Calculated properties

1. MoNb$_2$Ru (Fm-3m): mBEEF heat of formation -0.3 eV/atom
2. BaPb$_2$Te$_3$ (Immm): HSE calculated electronic band gap 1.8 eV
3. Zr2TaRu6Al3 (Cmmm): HSE12s calculated electronic band gap 0.0 eV
4. CsNaSe (P-6m2): GGA-PBEsol mean atomic volume 35 Å³ per atom [experimental value: CsNaSe (P4/nmm): volume = 33.56 Å³/atom (diffraction)]
5. wurtzite BP, under biaxial strain of +2.25% in the (11-20) plane, other dimensions fixed: LDA calculated E$_g$ (direct) 2.500 eV [experimental value: BP (F-43m): smallest direct gap = 4.25 eV (film, photo- and electroreflectance)]
6. IrMo (Cmmm): GGA-PBEsol density of states N(E) averaged over approximately E$_F$ ± 0.2 eV 0.824 states/eV per atom, mean Fermi velocity ⟨v$_F$⟩ 4.017 10⁵ m/s, direction-averaged Drude plasma frequency 5.639 eV, bulk resistivity × MFP, directional mean 8.054 10⁻¹⁶ Ω m²
7. Cd$_3$PbS$_2$Se$_2$ (C2): LAK (remark: doubtful: it includes the strain energy of another functional's geometry) heat of formation -0.8 eV/atom
8. Mn$_5$Ru (Cmmm): GGA-PBEsol (remark: doubtful) heat of formation 0.0 eV/atom